ScZrPd (P4/nmm) | r²SCAN | volume per atom 20.0 Å³ per atom
Rh₂TiIn (I4/mmm) | r²SCAN | volume per atom 15.5 Å³ per atom
Sr7AuSc16Se32 (C2/m) | HSEsol | volume per atom 26.1 Å³ per atom
BaLa₂ZnSe₅ (P2₁/c) | r²SCAN+rVV10 | volume per atom 28.6 Å³ per atom
RbFeSe₂ (C2/c) | r²SCAN+rVV10 | volume per atom 29.0 Å³ per atom
SnGe₃As₄ (P-6m2) | r²SCAN+rVV10 | volume per atom 25.5 Å³ per atom
Ba₆Mg₂₀In₃ (Imm2) | r²SCAN | volume per atom 29.5 Å³ per atom
parawollastonite (CaSiO3) (P21/c) | r²SCAN | volume per atom 13.2 Å³ per atom [expt.: volume = 13.15 Å³/atom (diffraction)]
Ac₂Hf₂O₇ (Fd-3m) | r²SCAN | volume per atom 15.0 Å³ per atom
IrSiSe (P2₁/c) | r²SCAN | volume per atom 17.1 Å³ per atom
RbHgI₃ (Pnma) | r²SCAN+rVV10 | volume per atom 40.1 Å³ per atom
AuHf18Sn5O48 (P2) | r²SCAN | volume per atom 12.2 Å³ per atom
GaCrO3 (C2/m) | HSE | volume per atom 10.5 Å³ per atom
MgSnO₃ (P2₁/c) | r²SCAN | volume per atom 10.9 Å³ per atom
Pd₂Al₅ (I4/mmm) | GGA-PBEsol | volume per atom 15.2 Å³ per atom
Ru2PtGa4 (Amm2) | r²SCAN | volume per atom 14.0 Å³ per atom